| crystal | space group | case | experiment | theory | computed band gap [eV] |
|---|---|---|---|---|---|
| CaMgNiGa2 | P4/mmm | - | - | hybrid DFT (HSE06) | 0.00 |
| SnHg3S4 | P-43m | +2% biaxial strain in the (001) plane, other dimensions held | - | CAM-B3LYP+SOC | 3.31 |
| Sc₃TiPd₄ | I4/mmm, tetragonal | -2% biaxial strain in the (001) plane | - | DFT (PBEsol) | 0.00 |
| K₃BSb₂ | C2/c, monoclinic | - | - | hybrid DFT (HSE06) | 1.61 |
| Yb₂Co₃NiSi₄ | C222, orthorhombic | - | - | HSEsol | 0.00 |
| Sn3Si4C5 | P3m1 | on the lattice of Ge3Si4C5 | - | MS-B86bl | 0.00 |
| BaSe (barium monoselenide) | P6₃/mmc, hexagonal | - | BaSe (NaCl type, Fm-3m): band gap 3.42 eV (single crystal, 2 K, indirect, X conduction band to Gamma valence band) | DFT-LDA | 1.40 |
| Kr (krypton) | Im3̄m, cubic | at 2 GPa | Kr (solid, Fm-3m) at ambient pressure: band gap 11.6 eV (single crystal) | HSE06+D3 | 8.83 |
| chalcopyrite zinc tin diarsenide | I4̄2d, tetragonal | +2.4% uniaxial strain along [110] | unstrained ZnSnAs2 (I-42d): band gap 0.73 eV | hybrid DFT (HSE06) | 0.57 |
| SrPbBi2 | P4/mmm | on the lattice of SrGaBi2 | - | hybrid DFT (HSE06) | 0.00 |
| MoAu₃Te₄ | P4̄3m, cubic | on the lattice of MoCu3Te4 | - | hybrid DFT (HSE06) | 0.00 |
| beta-tellurium(IV) oxide | - | -4.5% biaxial strain in the (001) plane, other dimensions held | unstrained TeO2 (Pbca): optical gap 3.7 eV (optical absorption) | HSE06+D3 | 3.19 |
| C₁₀H₈Br₂F₂N₂Pt | P1̄, triclinic | at 0.5 GPa | - | HSE06+D3(BJ) | 3.38 |
| Tl2SnSeTe | P21/m | - | - | r2SCAN50 | 2.50 |
| HfZr₂S₃Se₃ | Cm, monoclinic | +1.6% biaxial strain in the (001) plane | - | HSE03 | 1.31 |
| AlGaSSe₂ | P1, triclinic | - | - | optB88-vdW | 1.88 |